1. CdZnCl2Br2 (Cm, monoclinic), two-dimensional crystal, 1L: SCAN harmonic average of the effective mass of holes over crystal directions 0.893 m0
2. Sb2SeTe2 (P1, triclinic), chlorine on the tellurium site (site 2 of 4), 1/12 substitution: PBE+D3(BJ) unit-cell parameter a 4.172 Å, b 7.335 Å, cell length c 10.06 Å, average bond length at the dopant site (6 nearest neighbors) 3.119 Å, ΔV_atom/V_atom -0.221 %
3. PtPdCo2(110) surface (Pmmm, orthorhombic), film 6.5 angstroms in thickness: WC computed band gap 0.00 eV
4. W4CrMoN6 (P1): PET-OMat-S (machine-learned potential) V/N 10.0 Å³ per atom
5. silicon dioxide(100) surface (P2_1, monoclinic), film 13.0 angstroms in thickness: r2SCAN+D3(BJ) VBM depth below vacuum 7.15 eV; vs observed: SiO2 (amorphous): ionisation energy = 9.4 eV
6. double perovskite La2CoRuO6(010) surface, film 8.6 angstroms in thickness: PW91 total magnetic moment per atom 0.50 μB per atom
7. BaSrHfZrO6 (Pmmm, orthorhombic): LDA V/N 13.9 Å³ per atom
8. W3MoS6Se2 (Pm, monoclinic), bromine on the sulfur site (site 5 of 6), 1/12 substitution: r2SCAN+rVV10 (remark: doubtful: it includes the strain energy of another functional's geometry) ΔE_sub 1.62 eV
9. CoPd(11-20) surface (R-3m, rhombohedral), film 5.4 angstroms in thickness: LDA total magnetic moment per atom 1.13 μB per atom
10. rhombohedral BTO, neutral titanium vacancy, cell size N_atoms = 35: PBEsol+U (remark: doubtful) total spin magnetic moment of the cell 3.999 μ_B
11. Al4Sb3N (P-43m, cubic): r2SCAN V/N 23.1 Å³ per atom
12. BaCa2Sb2(11-20) surface (P-3m1, trigonal), film 10.2 angstroms in thickness: HSE06@PBE computed smallest valence-to-conduction band gap at the same k-point 1.952 eV
13. InS (P63/mmc): MACE-MPA-0+D3(BJ) (machine-learned potential) V/N 27.1 Å³ per atom; vs observed: InS (Pnnm): volume = 23.29 Å³/atom (diffraction)
14. CsCl-type MgSc(110) surface, film 15.1 angstroms in thickness: r2SCAN+rVV10 surface energy per unit area 1.28 J m⁻²
15. BeZn4Se5(100) surface (I-4m2, tetragonal), film 5.9 angstroms in thickness: PET-OMat-S (machine-learned potential) surface energy per unit area 0.35 J m⁻²
16. 2H-aluminium phosphide: MACE-MPA-0 (machine-learned potential) ΔEf -0.63 eV atom⁻¹; vs observed: AlP (F-43m): formation enthalpy = -166.5 kJ/mol (single crystal, 298 K)
17. chalcopyrite ZnSnP2 (I-42d), Bi substituting for Sn, 1 in 8: PBEsol computed energy of the lowest unoccupied state relative to the highest occupied state 0.000 eV
18. Sn2Si4C5Ge (Pm), neutral C-on-Sn antisite (4-fold site), 24-atom cell, from the pure elements: PET-OMat-S (machine-learned potential) energy of formation 1.64 eV
19. TiPI (P3m1, trigonal): r2SCAN (remark: doubtful: it includes the strain energy of another functional's geometry) ΔEf -0.75 eV atom⁻¹
20. YLuN2 (P4/mmm, tetragonal): PBE bulk modulus K 168 GPa
21. ScAl5N6 (C2/m, monoclinic), sulfur on the nitrogen site (site 2 of 2), 1/18 substitution: PBEsol ΔE_sub 4.76 eV
22. HfTeO5 (Pnma): HSE06@PBE computed band gap 3.19 eV
23. NbReSi (P-62m, hexagonal): PBE density of states N(E) averaged over approximately EF ± 0.2 eV 0.696 states/eV per atom
24. pentavanadium trisilicide (P6_3/mcm, hexagonal), neutral vanadium vacancy (15-fold site), cell size N_atoms = 32: PBE density of states N(E) averaged over approximately EF ± 0.4 eV 0.814 states/eV per atom